According to LDA, an ultrathin sheet of Hf$_2$TaSe$_6$ (hafnium tantalum selenide) (+0.8% in-plane biaxial strain) has a computed band gap of 0.00 eV. According to PBEsol0, Li$_2$SnWO$_6$ (lithium tin tungsten oxide) (R3) has a computed band gap of 4.63 eV. When SiC (F-43m) is measured, the band gap is 2.36 eV (3C, approximate). At the LAK level, 3C-carborundum (F$\bar{4}$3m) shows a computed band gap of 2.20 eV. Experiment gives unstrained WP (Pnma) a band gap of 0 eV (a metal, no gap). At the TPSS level, WP (P-6m2) (-1.5% biaxial strain in the (0001) plane) shows a computed band gap of 0.00 eV. As measured, ZrO2 (Fm-3m) has a band gap of 5.8 eV (cubic fluorite, indirect). At the LDA level, cubic zirconium(IV) oxide (Fm$\bar{3}$m) shows a computed band gap of 3.37 eV. According to PBE, HfWSiPd (Pmmm) (lattice parameters set to HfWSiGe values) has a computed band gap of 0.00 eV. According to r2SCAN+SOC, Nb$_5$TiN$_6$ (niobium titanium nitride) (P$\bar{3}$m1) has a computed band gap of 0.00 eV. According to HSE06@PBE, ordered Sn$_{0.125}$Si$_{0.875}$C (Pm) (under biaxial strain of +0.75% in the (001) plane) has a computed band gap of 2.51 eV. At the PBEsol level, Nb$_4$MoN$_5$ (niobium molybdenum nitride) (R$\bar{3}$m) shows a computed band gap of 0.00 eV. At the LAK level, Sn$_5$Si$_2$C$_3$ (Cm) (lattice parameters set to Ge$_5$Si$_2$C$_3$ values) shows a computed band gap of 0.00 eV. At the LDA level, intermetallic NiAuSn$_8$ (C222) (under biaxial strain of +1% in the (001) plane) shows a computed band gap of 0.00 eV. Experiment gives Na3Sb (hexagonal, P63/mmc) a band gap of 1.1 eV (n-type photocathode). At the WC level, hexagonal trisodium antimonide (P6$_3$/mmc) (under biaxial strain of +1.6% in the (0001) plane) shows a computed band gap of 0.40 eV. According to HSE06@PBE, an ultrathin sheet of Bi$_2$Sb$_4$Se$_6$Te$_3$ (-1.2% in-plane biaxial strain) has a computed band gap of 1.33 eV. At the HSE06@PBE level, CSi7 (I-42m) shows a computed band gap of 0.97 eV. At the PBE0 level, ordered W$_{0.25}$Mo$_{0.75}$O$_3$ (Pm) (under biaxial strain of +1.5% in the (001) plane) shows a computed band gap of 3.61 eV. Experiment gives HfSiO4 (amorphous) a band gap of 6.0 eV. According to PBE0, HfSiO$_4$ (hafnium(IV) silicate) (Pmc2$_1$) has a computed band gap of 7.08 eV.